We ran r2SCAN meta-GGA on Sr2BiSbO4BrCl in Pm (at 2 GPa) and found that its calculated smallest valence-to-conduction band gap at the same k-point is 4.173 eV. We ran r2SCAN+D3(BJ) on SeO2 in No. 19 (+1.2% shear strain between [100] and [001]) and found that its calculated smallest valence-to-conduction band gap at the same k-point is 3.820 eV. When Cd2BO3F in R-3c is calculated with B3LYP, the calculated smallest valence-to-conduction band gap at the same k-point is 4.705 eV, the Hill shear modulus is 10.29 GPa, the Young's modulus (Voigt–Reuss–Hill average) is 29.33 GPa, the elastic stiffness c11 is 113.1 GPa, the elastic stiffness c12 is 58.41 GPa and the elastic stiffness c13 is 52.66 GPa. When a sheet of SnO2 is calculated with HSE06@PBE, the calculated smallest valence-to-conduction band gap at the same k-point is 4.868 eV. When Ba2SeH2 in No. 139 (-0.8% uniaxial strain along [100]) is calculated with vdW-DF3-opt2, the calculated smallest valence-to-conduction band gap at the same k-point is 1.993 eV. When Si3Ge2Sn in No. 119 is calculated with LAK, the calculated smallest valence-to-conduction band gap at the same k-point is 0.698 eV. When Ba2TeSeS2 in No. 6 is calculated with MS-PBEl, the calculated smallest valence-to-conduction band gap at the same k-point is 0.729 eV. We ran HISS on Ti2BiNaO6 in No. 12 and found that its calculated smallest valence-to-conduction band gap at the same k-point is 4.711 eV, its Hill shear modulus is 43.31 GPa, its Young's modulus (Voigt–Reuss–Hill average) is 110.0 GPa, its energy per atom referenced to the C2/c structure is 18.34 meV/atom, its Poisson's ratio (Hill) is 0.269 and its isotropic aggregate VP is 5.437 km/s. In the lab, Bi0.5Na0.5TiO3 (rhombohedral perovskite, R3c) shows a band gap of 3.3 eV. When Li8TiSnO8 in Amm2 is calculated with evGW0@PBEsol, the calculated smallest valence-to-conduction band gap at the same k-point is 6.138 eV. When hanawaltite (Hg7O3Cl2) (-2% biaxial strain in the (001) plane) is calculated with HSE06 hybrid DFT, the calculated smallest valence-to-conduction band gap at the same k-point is 1.959 eV, the E_strain is 3.884 meV/atom and the average in-plane stress (tensile positive) is -1.237 GPa. When C5H10N2O7P2 in No. 2 (at 6 GPa) is calculated with DFT-LDA, the calculated smallest valence-to-conduction band gap at the same k-point is 4.738 eV. We ran HSE06 hybrid DFT on Hg3MgSTe3 in No. 25 (remark: doubtful) and found that its calculated smallest valence-to-conduction band gap at the same k-point is 0.617 eV. When SnTiS2Se2 in No. 164 is calculated with PBE0, the calculated smallest valence-to-conduction band gap at the same k-point is 1.727 eV. When CuN3 in No. 141 (at 4 GPa) is calculated with r2SCAN+rVV10, the calculated smallest valence-to-conduction band gap at the same k-point is 1.000 eV. In experiments on CuN3 (I41/a) at ambient pressure, the band gap is 4.17 eV. When Lu2SSe2 in No. 71 (+2% uniaxial strain along [001], other dimensions held) is calculated with mTASK, the calculated smallest valence-to-conduction band gap at the same k-point is 2.856 eV. When Na2PdSe2 in Cmc21 is calculated with HISS, the calculated smallest valence-to-conduction band gap at the same k-point is 2.660 eV.